CsNd2CuSe4 (Cmcm) by HSE06 -> volume 29.4 Å³ per atom
NaCu5S3 (P6322) by r²SCAN+rVV10 -> volume 15.7 Å³ per atom
Ni2Tl3 (P-3m1) by r2SCAN -> volume 19.5 Å³ per atom
Cs2CuAlCl2F4 (P21/m) by HSE06 -> volume 30.0 Å³ per atom
Sn7O8 (P21/c) by r2SCAN -> volume 17.9 Å³ per atom
Li4AlB8 (I4/mmm) by r2SCAN -> volume 10.1 Å³ per atom
CaO by r²SCAN+rVV10 -> volume 13.6 Å³ per atom; vs lab value: volume 13.95 Å³/atom (298 K, diffraction)
RaRh2P4 (I4/mmm) by r2SCAN -> volume 19.4 Å³ per atom
Na2Ba7Si2S7 (P21/m) by r2SCAN -> volume 32.0 Å³ per atom
PbTe23S12O84 (P1) by r²SCAN+rVV10 -> volume 14.4 Å³ per atom
Zr5Nb3N8 (Im-3m) by r2SCAN -> volume 11.5 Å³ per atom
KZr2N3 (P-3m1) by r2SCAN -> volume 14.2 Å³ per atom
EuAg16Hg7Ge8Te16Se16 (P2) by r²SCAN+rVV10 -> volume 28.6 Å³ per atom
Mg2SnSiP4 (P1) by r²SCAN+rVV10 -> volume 22.8 Å³ per atom
PdPtGa2 (Fm-3m) by r2SCAN -> volume 14.7 Å³ per atom
Cr2SiB2 (P-4m2) by r2SCAN -> volume 9.6 Å³ per atom
MgHfF6 (R-3) by r2SCAN -> volume 15.0 Å³ per atom
Na2Tl5Ag3Mg2Hg2S14 (C2/m) by r2SCAN -> volume 20.9 Å³ per atom
LaNi4Si (Cmmm) by PBEsol -> volume 13.8 Å³ per atom
GaRh2O6 (P42/mnm) by r2SCAN -> volume 10.2 Å³ per atom
BaLaY4O8 (Pmn21) by r2SCAN -> volume 15.1 Å³ per atom
CoGa2N3 (P-4m2) by r2SCAN -> volume 10.9 Å³ per atom
NaSr3Mn4O12 (P-3m1) by r2SCAN -> volume 11.4 Å³ per atom
ScZr2Ta3C6 (C2/m) by r2SCAN -> volume 11.9 Å³ per atom
spinel Y2CdS4 (Fd-3m) by r2SCAN -> volume 25.4 Å³ per atom
wurtzite AlSb (P63mc) by r²SCAN+rVV10 -> volume 29.2 Å³ per atom; vs lab value: AlSb (F-43m): volume 28.86 Å³/atom (diffraction)
Ca2Fe2O5 (R-3m) by r²SCAN+U -> volume 12.7 Å³ per atom; vs lab value: Ca2Fe2O5 (Pnma): volume 12.40 Å³/atom (diffraction)
KCa2La2Fe2TiSbO12 (P-1) by r2SCAN -> volume 13.7 Å³ per atom
Hf6Al3Ge7Te2 (I-4m2) by r²SCAN+rVV10 -> volume 18.7 Å³ per atom
rhombohedral double perovskite Ba2BiTaO6 by r²SCAN+rVV10 -> volume 15.7 Å³ per atom
MgS (Cm) by r2SCAN -> volume 18.2 Å³ per atom; vs lab value: MgS (Fm-3m): volume 17.61 Å³/atom (diffraction)
Ni6AuGe (P4/mmm) by r2SCAN -> volume 11.7 Å³ per atom